Na2SrOsO6 (Fm-3m) was studied in r²SCAN+D3(BJ), where its lowest optical phonon at the zone centre (negative if imaginary) equals -154.3 cm⁻¹ and its birefringence (extraordinary less ordinary index) equals 0.000.

GaMoO4F (P4/nmm) (at 8 GPa) was studied in HSE12s, where its volume equals 12.1 Å³/atom.

AlGa3AsSb3 (Pmm2) was studied in r²SCAN, where its mean electron effective mass equals 0.13 m_e.

MoWIrNi (Fmmm) was studied in PBEsol, where its volume equals 13.8 Å³/atom.

Within r²SCAN, SrBi2S6 (P-31m) (uniaxial strain ε = -1% along [1-100]) is found to have a mean transverse strain of 0.423 %.

Zn3GaO4 (I-42m) was studied in HISS, where its density of states within about 0.2 eV of the Fermi level equals 0.086 states/eV per atom.

CaMnSi2O6 (R-3) (uniaxial strain ε = -3% along [11-20]) was studied in PBEsol+DMFT, where its largest lasting moment of a d shell in the paramagnet equals 4.867 μB and its largest instantaneous moment of a d shell equals 4.880 μB.

Au2Hg2Sc2TeS5 (P1) was studied in vdW-DF-cx, where its mean electron effective mass equals 0.80 m_e.

Within r²SCAN, LiIn3Mn4Sn4 (I4mm) is found to have a volume of 21.7 Å³/atom.

Within PET-OMat-S (machine-learned potential), CrMoSi4C6 (P3m1) is found to have a formation energy of 0.08 eV/atom.

chalcopyrite ZnGeSb2 was studied in PBEsol, where its lowest optical phonon at the zone centre (negative if imaginary) equals 47.61 cm⁻¹.

V5Ge (Cmmm) (at 10 GPa) was studied in mBEEF, where its density of states within about 0.2 eV of the Fermi level equals 0.830 states/eV per atom.

Hg2Cd2Se3Te (Pm) ((100) in-plane biaxial strain of +1.5%) was studied in SG4, where its lowest optical phonon at the zone centre (negative if imaginary) equals 21.24 cm⁻¹.

Within LDA, LiCa2SbO (P4/mmm) (remark: doubtful: the gap is so narrow that the bands may be inverted) is found to have a hole mass (harmonic mean over directions) of 0.092 m_e.

SrGa2P2 (R-3m) was studied in optB88-vdW, where its formation energy equals -0.73 eV/atom.

TaNi5 (F-43m) was studied in SevenNet-0 (machine-learned potential) (remark: without LO-TO splitting), where its highest zone-center phonon frequency equals 433 cm-1.

PbSn4Te5 (R-3m) was studied in MACE-MPA-0 (machine-learned potential) (remark: without LO-TO splitting), where its highest zone-center phonon frequency equals 131 cm-1.

Within r²SCAN, In3SbTe2 (Immm) (at 2 GPa) is found to have a lattice constant a of 4.320 Å, a lattice constant b of 6.073 Å, a lattice constant c of 12.95 Å, a density of 7.051 g/cm³, a mean distance to the nearest neighbour of 3.011 Å and a shortest distance from In to its first shell of neighbours of 2.982 Å.

Within PBEsol, Sr4SiGeO8 (F222) (+1.5% shear strain between [100] and [001]) (remark: without LO-TO splitting) is found to have a highest zone-center phonon frequency of 862 cm-1.

Within r²SCAN, Ca6SeS5 (P-62m) is found to have a volume of 23.9 Å³/atom.

L10 MnRh was studied in MACE-MPA-0 (machine-learned potential), where its volume equals 14.2 Å³/atom. Measurements on it find a volume of 13.75 Å³/atom (diffraction).

NaHgSbS4 (I-4) was studied in HSE06, where its volume equals 30.0 Å³/atom.

TiWCu (P4/nmm) was studied in EAM (force field), where its lowest optical phonon at the zone centre (negative if imaginary) equals 99.78 cm⁻¹.

AlPdAu6 (I4/mmm) was studied in TM, where its formation energy equals -0.19 eV/atom.

AlInGa2N2As2 (Pm) was studied in HSE06, where its volume equals 17.3 Å³/atom.

Within HSE06, chalcopyrite MgSiP2 (I-42d) is found to have a calculated band gap of 2.03 eV. In experiments on MgSiP2 (I-42d), the band gap is 2.34 eV (chalcopyrite, UV-vis-NIR transmittance).

FeB-type LaSi was studied in PBEsol+SOC, where its calculated band gap equals 0.00 eV. In the lab, it shows a band gap of 0 eV (a metal, no gap).

Zr4C3N (P4/mmm) was studied in MS0, where its formation energy equals -1.17 eV/atom.

ZrHfN2 (Pmma) was studied in HSE06, where its density of states within about 0.2 eV of the Fermi level equals 0.189 states/eV per atom.

Within HSE06, ZrTi2Si2 (P4/mbm) is found to have an elastic constant C33 of 203.1 GPa, an elastic constant C44 of 110.6 GPa, a Poisson's ratio (Hill average) of 0.218, a longitudinal speed of sound in a polycrystal of 7.564 km/s, a transverse speed of sound in a polycrystal of 4.544 km/s and an elastic Debye temperature of 592.2 K.

TiTaGe (P4/nmm) was studied in PET-OMAD-S (machine-learned potential) (remark: without LO-TO splitting), where its highest zone-center phonon frequency equals 365 cm-1.

Within HSE06, Ga2Al2As3P (R3m) is found to have a calculated band gap of 1.96 eV.